r2SCAN gives monoclinic CoV2O6 (space group No. 12) an average volume per atom of 13 Å³/atom. In experiments on CoV2O6 (C2), the volume is 11.12 Å³/atom (diffraction).
LDA gives MnP-type WP an average volume per atom of 14 Å³/atom. As measured, WP (Pnma) has a volume of 14.39 Å³/atom (diffraction).
BEEF-vdW predicts that tetragonal MoRu5Si4 (space group No. 123) has an average volume per atom of 13 Å³/atom.
PBEsol gives orthorhombic Y2WN4 (space group No. 70) an average volume per atom of 15 Å³/atom.
r²SCAN+D3(BJ) predicts that monoclinic GaSeBr (space group No. 11) has an average volume per atom of 28 Å³/atom.
PBEsol gives trigonal BaLaAu2Sn2 (space group No. 164) an average volume per atom of 28 Å³/atom.
r2SCAN gives trigonal TiSi2C3 (space group No. 156) an average volume per atom of 11 Å³/atom.
HISS+SOC predicts that trigonal NbWGeC3 (space group No. 156) has an average volume per atom of 13 Å³/atom.
HISS predicts that rhombohedral Zr2BiSb (space group No. 160) has an average volume per atom of 25 Å³/atom.
SOGGA predicts that AlPO4 (space group P21) (+1.2% biaxial strain in the (001) plane) has an average volume per atom of 16 Å³/atom. Experiment gives unstrained AlPO4 (P3121) a volume of 12.86 Å³/atom (diffraction).
LDA predicts that monoclinic In2GaAlAs2P2 (space group No. 8) has an average volume per atom of 24 Å³/atom.
HSE06 predicts that L12 HfPt3 (space group Pm-3m) has an average volume per atom of 16 Å³/atom. As measured, HfPt3 (P63/mmc) has a volume of 15.83 Å³/atom (diffraction).
r2SCAN predicts that tetragonal LiO (space group No. 136) has an average volume per atom of 10 Å³/atom. Experiment gives LiO (P63/mmc) a volume of 8.37 Å³/atom (diffraction).
r²SCAN+SOC gives orthorhombic InSnF5 (space group No. 71) (-0.75% (001) biaxial strain) an average volume per atom of 20 Å³/atom.
PBEsol predicts that tetragonal Ga2GeTe (space group No. 122) has an average volume per atom of 26 Å³/atom.
LDA gives cubic Li3Ga (space group No. 225) (-2.4% (110) biaxial strain) an average volume per atom of 14 Å³/atom.
PET-OMat-S (machine-learned potential) predicts that MoTi5N6 (space group P4/mmm) has an average volume per atom of 10 Å³/atom.
PBEsol gives tetragonal BaRhGa3 (space group No. 107) an average volume per atom of 21 Å³/atom.
r2SCAN predicts that full-Heusler TiPd2Sn has an average volume per atom of 17 Å³/atom.
PBEsol gives Cr6ZnSi (space group P4/mmm) (remark: doubtful) an average volume per atom of 12 Å³/atom.
LDA predicts that SrC2-II has an average volume per atom of 18 Å³/atom. Experiment gives SrC2 (C2/c) a volume of 19.25 Å³/atom (diffraction).
rSCAN gives AuI (space group F-43m) an average volume per atom of 34 Å³/atom. As measured, AuI (P42/ncm) has a volume of 32.48 Å³/atom (diffraction).
PBEsol gives tetragonal Ni2Al3 (space group No. 139) an average volume per atom of 12 Å³/atom.
LDA predicts that alpha-PbO2-type SnO2 (+0.8% (001) biaxial strain) has an average volume per atom of 12 Å³/atom. Experimentally, unstrained SnO2 (P42/mnm) has a volume of 11.91 Å³/atom (diffraction).